BiInNaSb3 (#62), temperature: 600, bands: hse06, doping: 19
functional: r2SCAN's bands fitted to HSE06's (with spin-orbit coupling)
signed HSE06+SOC energy gap of the underlying bands (negative = overlap): 0.39 eV

Bi4O11PbTa2Te (#46)
functional: r2SCAN meta-GGA
magnetic moment per atom: 0.0 μB/atom

AgBa2CaHf3O12Ta (#1)
functional: r2SCAN meta-GGA
volumetric mass density: 8.12 g/cm^3
crystal binding energy relative to isolated atoms: 6.79 eV/atom

C4LiO2Ti5 (#164), (0001) surface
functional: r2SCAN meta-GGA
workfunction: 1.4 eV

Be2Fe (#227)
functional: r2SCAN meta-GGA
largest atom-resolved magnetic moment: 2.42 μB
saturation magnetisation μ_0M_s: 0.96 T
magnitude of the spin polarisation P at the Fermi energy: 35 %
E(lowest non-FM order) − E(FM): 108 meV per magnetic atom
lab value: Be2Fe (P63/mmc): saturation moment per atom 0.6467 μB (5 K, magnetization)

BiMn2O5 (Pbam)
functional: r2SCAN+U
formation energy from the elements: -1.8 eV/atom

PrRu4B4 (P42/n)
functional: Meep, on r2SCAN
contrast for dense lines and spaces on the mask: 95.7 %
mask ΔBF between two pitches: 6.2 nm

GeNiTi half-Heusler, temperature: 300, grain: 20
functional: Boltzmann equation in r2SCAN+rVV10
direction-averaged lattice contribution to the thermal conductivity at 300 K from Boltzmann transport theory at the r2SCAN level: 26.83 W m-1 K-1
minimum over directions of the lattice thermal conductivity κ_l at 300 K from r2SCAN Boltzmann transport: 26.83 W m-1 K-1
r2SCAN Boltzmann-transport lattice thermal conductivity anisotropy (highest/lowest direction) at 300 K: 1.00
mean relative phonon linewidth at 300 K (BTE, r2SCAN): 0.31 %
ratio of coherence conductivity κ_c to total lattice thermal conductivity κ_L at 300 K (BTE with the r2SCAN functional): 0.29 %
direction-averaged lattice thermal conductivity κ_L for 20 nm grains at 300 K from dispersion-corrected r2SCAN: 8.21 W m-1 K-1

Se2SnSr (#166)
functional: HSE06 hybrid DFT
assured hole complexity factor calculated with the HSE06 hybrid functional: 0.9
assured HSE06 hole DOS effective mass: 0.34 m_e
electron complexity factor (HSE06): 1.1
effective mass m* of electrons along the axis of smallest mass from the HSE06 hybrid functional: 0.19 m_e
largest principal electron effective mass (HSE06): 0.72 m_e
min[E_CB2(k) − E_CB1(k)] for k near the CBM (HSE06): 1.14 eV

Ba5Bi6O18 (#146)
functional: r2SCAN meta-GGA
ratio of the two largest principal plasma energies (smaller/larger): 1
solar absorptivity of a planar surface: 73 %
daylight transmittance at a film thickness of 10 nm: 77 %
−Re(ε)/Im(ε) at a wavelength of 633 nm: 0.00
R at 633 nm: 12 %
reflectance difference between polarizations at 633 nm: 7 points

AlAs4GaHgSi (#82), wavelength: 940, thickness: 600, diameter: 5, bias: 1.2, gap: HSE06, bands: hse06
functional: AMSET (on HSE06's bands)
electron drift mobility in the photodiode: 2214.4 cm2/V·s
photodiode hole mobility μ_h: 312.6 cm2/V·s

Ca2TiNbO6 (P21/c)
functional: r2SCAN, from the Fermi surface
mean intraband plasma frequency: 3.19 eV

rock salt BiY
functional: r2SCAN+rVV10
formation energy from the elements: -1.1 eV/atom
lab value: formation enthalpy -44 kcal/mol (NaCl type)

BaCaO4Zn2 (#14)
functional: HSE06 hybrid DFT
theoretical minimum direct band gap: 3.77 eV

Nb2Ge (P4/nmm)
functional: DFT (PBEsol)
volumetric mass density: 8.51 g/cm^3
signed distance to the hull of all other phases (positive above): 78 meV atom⁻¹
DOS at E_F: 0.55 per eV per atom

AlO6RhSr2 (#8), (11-1) surface
functional: r2SCAN meta-GGA
surface energy γ: 1.1 J m⁻²